Calculated properties

SCAN predicts that monoclinic LaYSc2O6 (Pm) (remark: doubtful: it includes the strain energy of another functional's geometry) has an E_f of -3.79 eV/atom. GGA-PBE gives tetragonal Pb2HfZrO6 (P4/mmm) a density of 8.893 g/cm³, an average nearest-neighbour interatomic distance of 2.258 Å, a unit-cell parameter a of 4.176 Å, a lattice parameter c of 8.353 Å and an average Pb-site bond length (12 nearest neighbors) of 2.953 Å. PET-OMat-S (machine-learned potential) gives a sheet of MoSTe (+1% biaxial strain in its plane) (remark: without LO-TO splitting) a highest optical phonon frequency at Γ of 410 cm^-1. GGA-PBEsol predicts that rhombohedral Sc2InGaO6 (R3) has a calculated VBM–CBM gap of 3.26 eV. r2SCAN+D3(BJ) gives TiBr4 (C2/c) (+2.4% biaxial strain in the (001) plane) a longest Ti–X distance (X = first-shell neighbor) of 2.738 Å and an out-of-plane strain normal to (001) of -0.734 %. MACE-MPA-0 (machine-learned potential) gives orthorhombic SnGe (Fmmm) (+4.5% biaxial strain in the (001) plane) a V/N of 24.3 Å³ per atom. optB86b-vdW gives double perovskite LiSr2ReO6 (Fm-3m) a calculated VBM–CBM gap of 1.77 eV. B3LYP predicts that tetragonal Na3CuO3 (P42/mnm) has a calculated VBM–CBM gap of 3.07 eV. SevenNet-0 (machine-learned potential) predicts that TiZr2O6 (I4/mmm) has an E_f of -3.13 eV/atom. GGA-PBEsol gives orthorhombic Pb3ZrTi2O9 (Pmm2) a V/N of 13.3 Å³ per atom. GGA-PBEsol gives tetragonal RuFe2Pt (P4/mmm) a V/N of 12.8 Å³ per atom. MACE-MPA-0 (machine-learned potential) predicts that monoclinic Pt3IrGeSi3 (Pm) has an E_f of -0.64 eV/atom. DFT-LDA predicts that orthorhombic PtHgPb (Imma) has a density of 15.66 g/cm³, an average nearest-neighbour interatomic distance of 2.799 Å, a unit-cell parameter a of 5.585 Å, a lattice constant b of 6.459 Å, a lattice parameter c of 7.088 Å and an average Hg-site bond length (4 nearest neighbors) of 2.774 Å. GGA-PBE gives tetragonal GeZn2PAs (P4mm) an E_f of 0.10 eV/atom. GGA-PBEsol predicts that KLaTiO4 (P4/nmm) (at 5 GPa) has a calculated direct gap Eg,dir of 2.603 eV. As measured, KLaTiO4 (P4/nmm) at ambient pressure has a band gap of 4.09 eV (powder). GGA-PBE predicts that cubic Y4MgZnSe8 (F-43m) (at 0.5 GPa) has a V/N of 27.7 Å³ per atom.